Calculated properties

silver gallium telluride AgGaTe2 (P-4m2, No. 115), under 1 GPa / PET-OMat-S (machine-learned potential) / volume: 31.1 Å³ per atom [lab value: AgGaTe2 (I-42d) at ambient pressure: volume = 29.51 Å³/atom (diffraction)]
MnTe (Cmc21) / PET-OMat-S (machine-learned potential) (remark: doubtful) / volume: 32.3 Å³ per atom [lab value: MnTe (P63/mmc): volume = 25.08 Å³/atom (diffraction)]